- AlB3N4 (space group Imm2), at 6 GPa: r2SCAN+D3(BJ) a-axis lattice constant 2.606 Å, cell length b 24.58 Å, c-axis length 4.464 Å, calculated density 2.681 g/cc, average nearest-neighbor distance 1.489 Å, shortest B–neighbor distance in the first coordination shell 1.391 Å
- pyrite-type osmium diselenide: GGA-PBEsol a-axis lattice constant 5.943 Å, calculated density 11.02 g/cc, average nearest-neighbor distance 2.469 Å; vs lab value: a = 5.945 Å (pyrite type)
- tetragonal lead titanate (space group P4mm), -2.4% biaxial strain in the (001) plane: GGA-PBEsol a-axis lattice constant 3.782 Å, c-axis length 4.555 Å, calculated density 7.724 g/cc, average nearest-neighbor distance 1.978 Å, shortest Pb–neighbor distance in the first coordination shell 2.474 Å, longest Pb bond length in the first coordination shell 2.769 Å; vs lab value: unstrained PbTiO3 (P4mm): density 7.9 g/cm³ (single crystal); unstrained PbTiO3 (tetragonal perovskite (E2_1), P4mm): a = 3.9, c = 4.14 Å
- As4Ga5InP2 (space group Pm): GGA-PBEsol a-axis lattice constant 6.938 Å, cell length b 4.003 Å, c-axis length 9.793 Å, calculated density 5.038 g/cc, average nearest-neighbor distance 2.417 Å, β angle of the conventional unit cell 90.17 °
- TiFeO3 (space group R3c), +0.5% biaxial strain in the (0001) plane: GGA-PBE a-axis lattice constant 5.140 Å, c-axis length 13.75 Å, calculated density 4.804 g/cc, average nearest-neighbor distance 1.942 Å, shortest Ti–neighbor distance in the first coordination shell 1.912 Å, longest Ti bond length in the first coordination shell 2.129 Å; vs lab value: unstrained TiFeO3 (LiNbO3-type, R3c): a = 5.124, c = 13.747 Å (hexagonal setting, synchrotron powder XRD); unstrained TiFeO3 (wangdaodeite (LiNbO3 type), R3c): density 4.9 g/cm³
- CHf2N (space group C2), +0.75% biaxial strain in the (001) plane: GGA-PBE a-axis lattice constant 5.677 Å, cell length b 9.832 Å, c-axis length 5.618 Å, calculated density 12.93 g/cc, average nearest-neighbor distance 2.293 Å, shortest C–neighbor distance in the first coordination shell 2.287 Å
- ordered Cd0.5Zn0.5Te (space group P3m1), at 1.5 GPa: GGA-PBEsol a-axis lattice constant 4.361 Å, c-axis length 7.239 Å, calculated density 6.030 g/cc, average nearest-neighbor distance 2.647 Å
- Na6SbBi (space group P-6m2): GGA-PBEsol a-axis lattice constant 5.358 Å, c-axis length 9.531 Å, calculated density 3.284 g/cc, average nearest-neighbor distance 3.121 Å, shortest Bi–neighbor distance in the first coordination shell 3.093 Å, longest Bi bond length in the first coordination shell 3.491 Å
- Co2F6Mg2O (space group Fd-3m): PBE+U a-axis lattice constant 10.04 Å
- HfN4Nb3 (space group Imm2), +2% biaxial strain in the (100) plane: r²SCAN a-axis lattice constant 2.968 Å, cell length b 11.32 Å, c-axis length 5.316 Å, calculated density 9.545 g/cc, average nearest-neighbor distance 2.226 Å, shortest Hf–neighbor distance in the first coordination shell 2.257 Å
- AlB5N4P2 (space group Amm2): PBE+D3(BJ) a-axis lattice constant 6.694 Å, cell length b 2.817 Å, c-axis length 15.06 Å, calculated density 2.327 g/cc, average nearest-neighbor distance 1.557 Å
- N8Si3Zr3 (space group R-3m), +1.5% uniaxial strain along [11-20]: GGA-PBEsol a-axis lattice constant 5.870 Å, c-axis length 15.16 Å, calculated density 5.120 g/cc, average nearest-neighbor distance 1.965 Å, shortest Zr–neighbor distance in the first coordination shell 2.013 Å, longest Zr bond length in the first coordination shell 2.185 Å
- AlB2Fe2Ru4 (space group P4/mmm): GGA-PBE a-axis lattice constant 8.447 Å, c-axis length 2.937 Å
- CaF2-type cobalt disilicide: GGA-PBEsol a-axis lattice constant 5.311 Å, calculated density 5.103 g/cc, average nearest-neighbor distance 2.300 Å, shortest Si–neighbor distance in the first coordination shell 2.300 Å, longest Si bond length in the first coordination shell 2.300 Å; vs lab value: a = 5.356 Å (CaF2 structure, 298 K), density 4.954 g/cm³ (cubic)
- HfO6PbSrTi (space group Pmmm), -1.5% biaxial strain in the (001) plane: GGA-PBEsol a-axis lattice constant 3.970 Å, cell length b 5.551 Å, c-axis length 5.728 Å, calculated density 8.119 g/cc, average nearest-neighbor distance 2.120 Å, shortest Ti–neighbor distance in the first coordination shell 1.939 Å
- YCo3Ni4O12 (space group Im-3): PBE+U a-axis lattice constant 7.298 Å
- As2Ni6P (space group P-6), +1.5% biaxial strain in the (0001) plane: GGA-PBEsol a-axis lattice constant 6.035 Å, c-axis length 3.371 Å, calculated density 8.323 g/cc, average nearest-neighbor distance 2.281 Å, shortest Ni–neighbor distance in the first coordination shell 2.214 Å, longest Ni bond length in the first coordination shell 2.875 Å
- PdAuSn8 (space group C222), -0.75% biaxial strain in the (001) plane: GGA-PBEsol a-axis lattice constant 6.453 Å, cell length b 11.49 Å, c-axis length 6.470 Å, calculated density 8.673 g/cc, average nearest-neighbor distance 2.791 Å, shortest Sn–neighbor distance in the first coordination shell 2.782 Å
- ordered SrHf0.5Ti0.5O3 (space group Amm2): GGA-PBEsol a-axis lattice constant 7.906 Å, cell length b 5.686 Å, c-axis length 5.733 Å, calculated density 6.413 g/cc, average nearest-neighbor distance 2.063 Å
- Hg2ZnTe3 (space group C2), -0.5% uniaxial strain along [001]: GGA-PBEsol a-axis lattice constant 7.460 Å, cell length b 4.581 Å, c-axis length 9.999 Å, calculated density 8.262 g/cc, average nearest-neighbor distance 2.685 Å, shortest Hg–neighbor distance in the first coordination shell 2.729 Å
- GeRu5Si2 (space group P2/m), -1% biaxial strain in the (100) plane: GGA-PBE a-axis lattice constant 5.389 Å, cell length b 4.031 Å, c-axis length 9.828 Å, calculated density 9.866 g/cc, average nearest-neighbor distance 2.439 Å, shortest Ru–neighbor distance in the first coordination shell 2.361 Å
- Fe3GeC2 (space group P63/mmc): GGA-PBE a-axis lattice constant 2.962 Å, c-axis length 15.73 Å
- SnSi3Ge4 (space group I-42m): GGA-PBEsol a-axis lattice constant 5.678 Å, c-axis length 11.33 Å, calculated density 4.488 g/cc, average nearest-neighbor distance 2.425 Å, shortest Sn–neighbor distance in the first coordination shell 2.604 Å, longest Sn bond length in the first coordination shell 2.604 Å
- double perovskite Ba2CaO6Os, at 3 GPa: GGA-PBE a-axis lattice constant 8.370 Å, calculated density 6.807 g/cc, average nearest-neighbor distance 2.172 Å, shortest Ca–neighbor distance in the first coordination shell 2.251 Å, longest Ca bond length in the first coordination shell 2.251 Å, relative volume change -2.497 %; vs lab value: Ba2CaO6Os (double perovskite, Fm-3m) at ambient pressure: a = 8.319 Å